Simulation summary

Within LDA, Ba3Al2WO9 (P-3m1) (remark: doubtful) is found to have a mean electron effective mass of 1.26 electron masses.
KAgC2 (P4/mmm) was studied in LDA, where its formation energy equals 0.48 eV per atom.
Within r²SCAN-L, MnRhPtGa (F-43m) (on the lattice of MnRhPtAl) is found to have a density of states within about 0.2 eV of the Fermi level of 0.416 states/eV per atom, a mean Fermi velocity of 5.281 10⁵ m/s, a spin polarisation near the Fermi level of 3.54 % and a largest spin moment on one atom of 3.849 μB.
Within PBEsol, ZnTaVO6 (P1) (+1% biaxial strain in the (001) plane) is found to have a static dielectric constant of 12.7.
Sc3As2S (Immm) (under 10 GPa) was studied in r2SCAN (remark: without LO-TO splitting), where its highest zone-center phonon frequency equals 333 cm⁻¹.
Ag2HgSnS2TeSe (P1) was studied in TPSSh, where its calculated smallest direct gap equals 0.388 eV.
In4As3P (Pm-3m) was studied in LDA, where its volume equals 21.5 Å³ per atom.
Zr4VCr3Ge4 (C2/m) was studied in r²SCAN+rVV10 (remark: doubtful: the run may have ended in a false, metastable or unconverged electronic or spin state), where its net magnetic moment equals 0.58 μB per atom.
Within PBEsol, AgAl (P4mm) is found to have a volume of 16.2 Å³ per atom. As measured, AgAl (R-3m) has a volume of 17.18 Å³/atom (diffraction).
Within PET-OMat-S (machine-learned potential), ScSn (Cmcm) is found to have a volume of 24.0 Å³ per atom.
Ti4AgZn (P4/mmm) was studied in HSE06 (remark: doubtful: it includes the strain energy of another functional's geometry), where its formation energy equals -0.11 eV per atom.
Within PBEsol, TiNbCN (P4/mmm) is found to have a formation energy of -1.24 eV per atom.
TaGe2 (P4/nmm) was studied in rSCAN, where its density of states within about 0.2 eV of the Fermi level equals 0.347 states/eV per atom and its energy relative to the P6222 structure equals 70.06 meV/atom.
Na2InGaSe4 (I-42m) was studied in LDA (remark: doubtful), where its mean electronic relative permittivity equals 5.750 and its long-wavelength refractive index (mean over directions) equals 2.398.
Within GW (G0W0@HSE06), BaPtS6 (P-1) is found to have a calculated smallest direct gap of 3.067 eV.
ScTa5 (Cmmm) was studied in PBEsol, where its bulk modulus equals 164 GPa.
Within PBEsol, Li2YAlSeS3 (Pm) is found to have a volume of 18.4 Å³ per atom.
Pd3CuSn2 (P4/mmm) was studied in HSE12s (remark: without LO-TO splitting), where its highest zone-center phonon frequency equals 170 cm⁻¹.
Within r2SCAN, Al3B2P3As2 (R3m) (under biaxial strain of -1.5% in the (0001) plane) is found to have a volume of 17.4 Å³ per atom.
TaRuNiZn (F-43m) was studied in HISS, where its lowest optical phonon at the zone centre (negative if imaginary) equals 178.0 cm⁻¹.
CdI2-type SiS2 (+1% strain applied along the [11-20] axis) was studied in vdW-DF3-opt2, where its energy relative to the unstrained cell equals 1.035 meV/atom and its uniaxial stress, positive in tension equals 1.813 GPa.
Within r2SCAN, LiAgIn2Te4 (I-4) is found to have a mean electron effective mass of 0.14 electron masses.
CaPd2PSi (I4mm) was studied in r²SCAN+rVV10, where its volume equals 16.8 Å³ per atom.
Within r2SCAN, Ca2Zn3CdSe4Te2 (P1) is found to have a density of 4.920 g/cm³, a mean distance to the nearest neighbour of 2.549 Å, a lattice constant a of 6.954 Å, a lattice constant b of 7.305 Å, a lattice constant c of 8.216 Å and a mean distance from the Ca site to its 4 nearest neighbours of 2.945 Å.
Ba2LiAuAs2 (P-6m2) was studied in PBEsol, where its formation energy equals -0.97 eV per atom.
V2TiSiC4 (P3m1) was studied in vdW-DF3-opt1, where its volume equals 11.4 Å³ per atom.
MgW2Si2 (P4/mbm) was studied in PBEsol, where its bulk modulus equals 192 GPa.
Within PBEsol, NaKSe (R-3m) is found to have a mean electron effective mass of 0.25 electron masses.
CaSnTe2 (P4/mmm) was studied in r2SCAN (remark: without LO-TO splitting), where its highest zone-center phonon frequency equals 169 cm⁻¹.
Within r2SCAN, ScAlN2 (R3m) (at 4 GPa) is found to have a lattice constant a of 3.232 Å, a lattice constant c of 16.15 Å, a density of 3.407 g/cm³, a mean distance to the nearest neighbour of 1.934 Å, a shortest distance from Al to its first shell of neighbours of 1.875 Å and a longest distance from Al to its first shell of neighbours of 1.956 Å.
B19 TiAu was studied in LAK, where its net magnetic moment equals 0.59 μB per atom.
Within r2SCAN, Mg2ZnCdSe4 (Cm) is found to have a shortest distance from Se to its first shell of neighbours of 2.457 Å and a longest distance from Se to its first shell of neighbours of 2.654 Å.